DFT results

r²SCAN predicts that orthorhombic FeSbO4 (space group No. 65) (-1.2% uniaxial strain along [010]) has a highest Γ-point phonon frequency of the simulation cell of 755.2 1/cm, a maximum atom-resolved spin moment of 3.946 μ_B, an energy relative to the unstrained structure of 1.351 meV atom⁻¹ and a tension-positive uniaxial stress of -3.295 GPa.

PET-OMat-S (machine-learned potential) gives orthorhombic ordered Ta1.5Nb1.5Sb (space group No. 25) an atomic volume of 19 Å3/atom.

GGA-PBE predicts that breathing pyrochlore Cr4GaCuS8 has an atomic volume of 18 Å3/atom.

GGA-PBEsol predicts that orthorhombic ordered K0.5Li0.5TaO3 (space group No. 25) has a lowest ω_opt(Γ) (< 0 if imaginary) of 75.07 1/cm.

DFT-LDA predicts that B2TaNbO8 (space group I-4m2) (-1% uniaxial strain along [110]) has an atomic volume of 9 Å3/atom.

GGA-PBE gives YSc2GaN4 (space group I-4m2) (remark: doubtful: it includes the strain energy of another functional's geometry) a formation energy per atom of -1.3 eV per atom.

GGA-PBE predicts that fluorite TiO2 (space group Fm-3m) has an atomic volume of 9 Å3/atom. As measured, TiO2 (P42/mnm) has a volume of 10.41 Å³/atom (diffraction).

GGA-PBE predicts that wurtzite ZnSe (+0.75% biaxial strain in the (0001) plane) has a theoretical Eg^dir of 1.234 eV. Measurements on unstrained ZnSe (wurtzite, P63mc) find a band gap of 2.8 eV (300 K, direct).

optB88-vdW gives monoclinic MoTiN2 (space group No. 9) (-0.75% biaxial strain in the (100) plane) a theoretical band gap of 0.0 eV.

GGA-PBE gives hexagonal ordered Si0.5Sn0.5 (space group No. 194) a calculated density of 5.329 g/cm3, a nearest-neighbor distance averaged over all atoms of 2.849 angstrom, a length of lattice vector a of 3.852 angstrom, a c-axis length of 7.119 angstrom and a shortest interatomic distance involving Sn of 2.849 angstrom.

GGA-PBE predicts that D022 Al3Zr (space group No. 139) has a calculated density of 4.041 g/cm3, a nearest-neighbor distance averaged over all atoms of 2.801 angstrom, a length of lattice vector a of 3.961 angstrom, a c-axis length of 9.020 angstrom and a mean distance d_avg of the 12 nearest atoms from the Al site of 2.934 angstrom. As measured, Al3Zr (tetragonal, I4/mmm) has a density of 4.1 g/cm³.

GGA-PBEsol predicts that rhombohedral NbGaS4 (space group No. 166) (on the lattice of InNbS4) has a nearest-neighbor distance averaged over all atoms of 2.559 angstrom and a mean distance d_avg of the 6 nearest atoms from the Ga site of 2.751 angstrom.